DFT results

## C9H3BCl4F2N2 (P-1, No. 2)
LDA results
remark: doubtful
hole mass (harmonic mean over directions): 2.705 m_e

## Ga4Al2AsSb5 (C2, No. 5), -1% biaxial strain parallel to (001)
PBEsol results
mean electron mass: 0.04 electron masses

## ordered YAs0.5Sb0.5 (P3m1, No. 156), at p = 3 GPa
PBEsol results
density of states within about 0.2 eV of the Fermi level: 0.188 states/eV per atom

## Si4AsN3O2 (P1, No. 1), P1 ordered phase, 42% dissimilar pairs
HSE06 results
density: 3.285 g/cm³
mean distance to the nearest neighbour: 1.727 Å
lattice constant a: 5.705 Å
lattice constant b: 7.225 Å
lattice constant c: 7.274 Å

## Lu3In3Se2S4 (P1)
PBEsol results
energy of formation: -1.3 eV per atom

## Rh6CuNiGa8 (I4/mmm)
MACE-MPA-0 (machine-learned potential) results
bulk modulus: 165 GPa

## RhAsS (Pmn21)
WC results
remark: doubtful: it includes the strain energy of another functional's geometry
energy of formation: -0.7 eV per atom

## CaPt6B2 (P6/mmm, No. 191), at p = 4.5 GPa
r2SCAN results
lattice constant a: 5.513 Å
lattice constant c: 5.453 Å
density: 14.26 g/cm³
mean distance to the nearest neighbour: 2.223 Å
shortest distance from Pt to its first shell of neighbours: 2.119 Å
longest distance from Pt to its first shell of neighbours: 2.119 Å

## Ru6Zn5Sn (Cmmm, No. 65)
PET-OMat-S (machine-learned potential) results
lowest optical phonon at the zone centre (negative if imaginary): -55.77 cm⁻¹

## Ca3OTe2 (P-3m1, No. 164)
SevenNet-0 (machine-learned potential) results
volume: 26 Å³ per atom

## Ta2Se5 (Cmmm, No. 65)
PBEsol results
energy of formation: -0.4 eV per atom

## ordered RbK0.5Na0.5CuAs (Pm, No. 6)
r2SCAN results
mean electron mass: 0.33 electron masses

## CuSnBiSb (Pm)
r2SCAN results
remark: doubtful: it includes the strain energy of another functional's geometry
energy of formation: 0.2 eV per atom

## Tl2Mn3Se4 (Fmmm, No. 69)
PBEsol results
remark: not the ground state
largest spin moment on one atom: 2.929 μB

## Ge8SiC7 (P3m1, No. 156), at p = 1.5 GPa
LDA results
density of states within about 0.4 eV of the Fermi level: 0.235 states/eV per atom

## LaCu2BiO2Se2 (P4mm, No. 99)
PBEsol results
volume: 17 Å³ per atom

## SnMg4O5 (I4/mmm, No. 139)
MACE-MPA-0 (machine-learned potential) results
elastic constant C44: 20.22 GPa
Poisson's ratio (Hill average): 0.359
longitudinal speed of sound in a polycrystal: 5.789 km/s
transverse speed of sound in a polycrystal: 2.712 km/s
elastic Debye temperature: 401.1 K

## distrontium silicate (I4/mmm, No. 139)
rigid-ion Morse (force field) results
lowest optical phonon at the zone centre (negative if imaginary): 130.2 cm⁻¹

## Cd5Zn2STe6 (Cm)
PET-OMat-S+D3(BJ) (machine-learned potential) results
shear modulus (Hill average): 15.14 GPa
Young's modulus (Hill average): 40.72 GPa
Poisson's ratio (Hill average): 0.345
longitudinal speed of sound in a polycrystal: 3.360 km/s
transverse speed of sound in a polycrystal: 1.634 km/s
elastic Debye temperature: 173.7 K

## PdPtNiSi3 (Pmm2, No. 25)
LDA results
density of states within about 0.2 eV of the Fermi level: 0.337 states/eV per atom

## C28H18N6 (P-1, No. 2)
HSE06+D3 results
volume: 10 Å³ per atom
expt.: volume = 10.11 Å³/atom (273 K, diffraction)

## Ti4FeCu3 (P4/mmm)
vdW-DF results
net moment: 0.2 μB per atom

## Ga3Se2S (P3m1, No. 156), -0.75% biaxial strain parallel to (0001)
HSE06+D3 results
theoretical band gap: 2.2 eV

## BaCaZnS3 (Cmcm, No. 63)
LDA results
remark: doubtful: it includes the strain energy of another functional's geometry
energy of formation: -1.8 eV per atom

## InSbS2 (R3m, No. 160)
HSE06 results
remark: doubtful: it includes the strain energy of another functional's geometry
energy of formation: -0.2 eV per atom

## lutetium sesquisulfide (R-3m, No. 166), +1% biaxial strain parallel to (0001)
rev-vdW-DF2 results
mean electron mass: 0.55 electron masses

## ordered GaP0.2As0.8 (Imm2, No. 44), +1.5% biaxial strain parallel to (001)
HSE06@PBE results
theoretical smallest direct gap: 1.234 eV
expt.: unstrained GaP0.2As0.8 (alloy, F-43m): band gap = 1.65 eV (300 K, direct, electroreflectance)

## ordered Cd0.25Zn0.75S0.75Se0.25 (P3m1, No. 156)
Stillinger-Weber (force field) results
shear modulus (Hill average): 32.10 GPa
Young's modulus (Hill average): 85.14 GPa
elastic constant C11: 128.9 GPa
elastic constant C12: 60.37 GPa
elastic constant C13: 56.19 GPa
elastic constant C33: 131.1 GPa

## Y6Al3O2 (I4/mmm, No. 139)
PBEsol results
bulk modulus: 71 GPa

## ordered Mg0.5Zn0.5Se (Cm, No. 8)
PBEsol results
energy relative to the Pmc21 order: 6.346 meV/atom

## IrMn3Ag2 (Pm, No. 6), -1% biaxial strain parallel to (001)
HSE06 results
net moment: 0.7 μB per atom

## Ti3AlTe6 (R-3, No. 148)
PET-OMat-S (machine-learned potential) results
bulk modulus: 26 GPa